First-principles data

With r2SCAN+rVV10, we obtain for TlTaCl6 (C2/c, no. 15) a V/N of 25.8 Å³/atom.
With r²SCAN, we obtain for LaP3O9 (C2/m) a V/N of 14.2 Å³/atom. Experimentally, LaP3O9 (C2221) has a volume of 13.90 Å³/atom (diffraction).
Calculations on Rb2TiOCl4 (P4mm, no. 99) with r2SCAN+rVV10 yield a V/N of 27.1 Å³/atom.
Calculations on MgNi2As (Fm-3m) with r²SCAN yield a V/N of 12.7 Å³/atom.
With r2SCAN+rVV10, we obtain for LaRh2Ge2 (I4/mmm, no. 139) a V/N of 18.5 Å³/atom.
Calculations on CsCuThSe3 (Cmcm) with r2SCAN+rVV10 yield a V/N of 30.1 Å³/atom.
With r²SCAN, we obtain for BiSe2 (C2/m, no. 12) a V/N of 30.8 Å³/atom.
Calculations on BaW3P3 (P6_3/m, no. 176) with r²SCAN yield a V/N of 21.7 Å³/atom.
With r2SCAN+rVV10, we obtain for NaSnP (R3m, no. 160) a V/N of 25.3 Å³/atom.
With r²SCAN, we obtain for HfTi2Ga4 (I4/mmm, no. 139) a V/N of 16.3 Å³/atom.
With r2SCAN+rVV10, we obtain for AlGeSe (R-3m, no. 166) a V/N of 24.2 Å³/atom.
Calculations on NaPt2Zn3 (P6/mmm) with PBE yield a V/N of 17.8 Å³/atom.
Calculations on ZnWO2Cl4 (I-4m2, no. 119) with optB86b-vdW yield a V/N of 22.1 Å³/atom.
Calculations on TmRu2Al (Fm-3m, no. 225) with PBEsol yield a V/N of 15.5 Å³/atom.
Calculations on TiSe2 (P6_3/mmc, no. 194) with HSE06+D3 yield a V/N of 20.8 Å³/atom. In experiments on TiSe2 (P-3m1), the volume is 21.60 Å³/atom (diffraction).
Calculations on BN (R-3m) with optB86b-vdW yield a V/N of 8.9 Å³/atom. When BN (F-43m) is measured, the volume is 5.91 Å³/atom (diffraction).
Calculations on Sn3SF4 (R3, no. 146) with r²SCAN yield a V/N of 20.0 Å³/atom.
With r²SCAN, we obtain for La2Ni2I (C2/m, no. 12) a V/N of 26.5 Å³/atom.
Calculations on LuRhO3 (Pnma) with HSE06 yield a V/N of 11.0 Å³/atom.
Calculations on NiCo2MnO6 (R3, no. 146) with r2SCAN+U yield a V/N of 9.0 Å³/atom.
With r²SCAN, we obtain for Hf2Se (P-3m1, no. 164) a V/N of 21.0 Å³/atom.
Calculations on ZnGa2Se4 (C2/m) with HSE06+D3 yield a V/N of 22.4 Å³/atom.
Calculations on LiAlO2 (I41/amd) with r²SCAN yield a V/N of 7.8 Å³/atom. In experiments on LiAlO2 (P41212), the volume is 10.43 Å³/atom (345 K, diffraction).
Calculations on Mg2GeO4 (Imma) with r²SCAN yield a V/N of 10.3 Å³/atom. Experimentally, Mg2GeO4 (Fd-3m) has a volume of 10.01 Å³/atom (diffraction).